Calculated properties

| formula | space group | system | functional | remark | result | measured |
|---|---|---|---|---|---|---|
| ZrSc₂S₅ | C2/m, monoclinic | - | r2SCAN meta-GGA | - | K_0 51 GPa | - |
| Sn₂BiSe₂I₃ | P3m1, trigonal | - | r2SCAN+rVV10 | - | cell volume per atom 34.8 Å3/atom | - |
| NiScSi | P6₃mc, hexagonal | - | r2SCAN meta-GGA | - | magnetic moment 0.00 μB per atom | - |
| ordered Mg₀.₅Zn₀.₅Po | I-42d, tetragonal | - | HSE06 hybrid DFT | - | calculated smallest valence-to-conduction band separation at the same k-point 1.14 eV | - |
| BeCO₃ | P2₁3, cubic | - | r2SCAN meta-GGA | - | ρ_calc 1.47 g/cc; energy above the convex hull of competing phases 146 meV/atom; atomisation energy per atom 5.90 eV per atom | - |
| SnHf₂Ba₃O₉ | Immm, orthorhombic | - | r2SCAN meta-GGA | - | cell volume per atom 14.4 Å3/atom | - |
| AuThGe | P6₃/mmc, hexagonal | - | r2SCAN meta-GGA | - | ρ_calc 12.08 g/cc; atomisation energy per atom 5.22 eV per atom; N(E_F) 0.785 per eV per atom | - |
| PbK₂GeO₄ | R3m, rhombohedral | - | r2SCAN meta-GGA | - | cell volume per atom 18.2 Å3/atom | - |
| Mo₃Se₄ | R-3, rhombohedral | - | r2SCAN meta-GGA | - | magnetic moment 0.00 μB per atom | - |
| AlInMgTe₄ | I-4, tetragonal | - | HSE06 hybrid DFT | - | calculated band gap 2.27 eV | - |
| Sr₂As₂O₂Se₃ | C2/c, monoclinic | - | r2SCAN meta-GGA | - | E_f -1.61 eV per atom | - |
| ZrTi4N4 | I4/m | - | r2SCAN meta-GGA | - | magnetic moment 0.00 μB per atom | - |
| RhH₃ | R-3c, rhombohedral | spin-restricted | r2SCAN meta-GGA | - | E_f 0.10 eV per atom | - |
| Ni3FeO4 | Cmmm | - | r2SCAN+U | - | cell volume per atom 9.4 Å3/atom | - |
| VFe₃O₆ | R3, rhombohedral | - | r2SCAN+U | - | energy above the convex hull of competing phases 8 meV/atom | - |
| BiSn₃Cs₃ | R3c, rhombohedral | - | HSE06 hybrid DFT | - | calculated band gap 1.60 eV | - |
| IrTiNa₂O₆ | P2₁/c, monoclinic | - | r2SCAN meta-GGA | - | cell volume per atom 10.8 Å3/atom | - |
| inverse spinel Fe₂MgO₄ | Imma, orthorhombic | - | r2SCAN+rVV10 | - | magnetic moment 0.00 μB per atom | Fe2MgO4 (spinel, Fd-3m): saturation moment per atom = 0.157 μB (extrapolated to 0 K) |
| Cs₃SbS₂F₄ | P-1, triclinic | - | r2SCAN+rVV10 | - | E_f -2.16 eV per atom | - |
| Ca₂SrN₂ | C2/m, monoclinic | - | r2SCAN meta-GGA | - | calculated smallest valence-to-conduction band separation at the same k-point 1.42 eV | - |
| L21 TiCo₂Si | - | - | r2SCAN meta-GGA | - | largest atom-resolved magnetic moment 1.17 μB; μ_0M_s 0.50 T; absolute spin polarisation at the Fermi level 100 %; FM stabilisation energy against the most favourable competing order 142 meV per magnetic atom | saturation moment per atom = 0.49 μB (L2_1) |
| PtCrSb | F-43m, cubic | - | r2SCAN meta-GGA | - | ρ_calc 10.23 g/cc; energy above the convex hull of competing phases 80 meV/atom; atomisation energy per atom 4.25 eV per atom; N(E_F) 0.54 per eV per atom | - |
| BaTeO3 | P21/m | - | HSE06 hybrid DFT | - | calculated band gap 3.88 eV | optical gap = 3.8 eV (from a Tauc plot for direct transitions, at an unstated temperature, by diffuse reflectance, on a powder) |
| LuOF | P4/nmm, tetragonal | - | HSE06+D3 | - | calculated band gap 6.31 eV | - |
| ordered K₀.₅Na₀.₅VO₃ | C2/c, monoclinic | - | r2SCAN meta-GGA | - | E_f -2.54 eV per atom | - |
| Ni3Pt | I4/mmm | - | GGA-PBE | - | ρ_calc 12.63 g/cc; energy above the convex hull of competing phases -24 meV/atom; atomisation energy per atom 5.02 eV per atom; N(E_F) 1.51 per eV per atom | - |
| MnKO₂ | I-42d, tetragonal | - | r2SCAN+rVV10 | - | calculated band gap 0.49 eV | - |
| Co₂ReTaB₂ | Pmn2₁, orthorhombic | spin-restricted | r2SCAN meta-GGA | - | shear modulus G 195 GPa; Young modulus 491 GPa | - |
| triclinic Mg₂B₂O₅ | - | - | DD-r2SCANH | - | calculated band gap 9.51 eV | - |
| Er3InN | Pm-3m | - | GGA-PBE | 4f moments left out | magnetic moment 0.00 μB per atom | - |
| TaSiTe | P4/nmm, tetragonal | - | r2SCAN+rVV10 | - | magnetic moment 0.00 μB per atom | - |
| WVKF₆ | Cm, monoclinic | - | r2SCAN+U | - | magnetic moment 0.00 μB per atom | - |